Simulation summary

Q: What does GGA-PBE give for a neutral Ni vacancy in MnP-type NiSi (Pnma) (32-atom cell)?
A: The mean outward displacement of first-shell atoms from the defect site is -0.048 angstrom and the largest host-atom relaxation distance is 0.162 angstrom.

Q: What does r²SCAN give for a neutral Ca vacancy in CaSeO4 (I41/a) (24-atom cell, from the pure elements)?
A: The formation energy is 12.11 eV.

Q: What does rVV10 give for F substituting for B (site 2 of 2) in Cr₂ThB₆ (Immm) (16.7% F-doped)?
A: The electronic DOS in a window of about ±0.4 eV centered on the Fermi energy is 0.485 states/eV per atom, the spin polarization near EF is 5.96 %, the net spin magnetisation per cell is 1.484 μ_B and the largest atomic spin magnetic moment is 0.731 μ_B.

Task: estimate the PBE+D3(BJ) result for a neutral Se vacancy in Se (P3121) (27-atom cell).
Answer: mean outward displacement of first-shell atoms from the defect site -0.118 angstrom and largest host-atom relaxation distance 0.153 angstrom

Task: estimate the PBE+D3(BJ) result for a neutral O interstitial in AlInO₃ (P6₃/mmc) (30-atom supercell, referenced to the pure elements) (remark: doubtful: it includes the strain energy of another functional's geometry).
Answer: formation energy 2.15 eV

Task: estimate the GGA-PBEsol result for a neutral Si-on-Ge antisite (next to 1 Ge and 3 Si) in ordered Si₀.₅Ge₀.₅ (P2₁/m) (64-atom supercell under +2% (001) biaxial strain ({110} of the parent cubic lattice)).
Answer: mean outward displacement of first-shell atoms from the defect site -0.039 angstrom and largest host-atom relaxation distance 0.040 angstrom

Task: estimate the DFT-LDA result for a neutral Ga-on-As antisite in ordered In₀.₂₅Ga₀.₇₅P₀.₇₅As₀.₂₅ (P3m1) (32-atom supercell, referenced to the pure elements) (remark: doubtful: it includes the strain energy of another functional's geometry).
Answer: formation energy 1.55 eV

Q: What does MACE-MPA-0 (machine-learned potential) give for 3R-RhAgO₂(112̄0) surface (6.2 Å slab)?
A: The surface energy γ is 1.05 J m⁻².

Q: What does GGA-PBEsol give for a free-standing 2D crystal of Sn₃HfSe₃S₅?
A: The ionization energy is 6.18 eV.

Q: What does WC give for a neutral Al-on-Ga antisite (site 3 of 3) in Ga3AlO6 (R3) (40-atom cell)?
A: The calculated maximum gap around the Fermi energy is 3.006 eV and the calculated energy of the lowest unoccupied state relative to the highest occupied state is 3.006 eV.
Measurements on Al0.5Ga1.5O3 (alloy, monoclinic beta, C2/m) find a band gap of 5.15 eV (film, XPS energy loss onset).

Task: estimate the vdW-DF-C09 result for a free-standing 2D crystal of SnSSe (Cm) (layer number N = 1) (remark: doubtful).
Answer: ionization energy 6.20 eV

Task: estimate the MACE-MPA-0 (machine-learned potential) result for SnSi₇GeC₇ (R3m).
Answer: mean atomic volume 12.3 Å^3/atom

Q: What does r²SCAN give for VHfO₄ (Pmc2₁) (remark: doubtful: it includes the strain energy of another functional's geometry)?
A: The formation energy from the elements is -3.11 eV atom⁻¹.

Q: What does optB88-vdW give for GaK₃P₂(110) surface (C2/c) (21.8 Å slab) (remark: doubtful: it includes the strain energy of another functional's geometry)?
A: The surface energy γ is 0.30 J m⁻².

Task: estimate the DFT-LDA result for Hg2Zn3SeTe4 (Imm2).
Answer: mean atomic volume 28.4 Å^3/atom

Task: estimate the GGA-PBEsol result for a (010) film of Nb2As3P (about 8 Å thick (on the ordered crystal's own axes)).
Answer: unit-cell parameter a 7.723 angstrom, b 8.691 angstrom, mean NN distance 2.523 angstrom and thickness t measured between outermost atomic centres 6.824 angstrom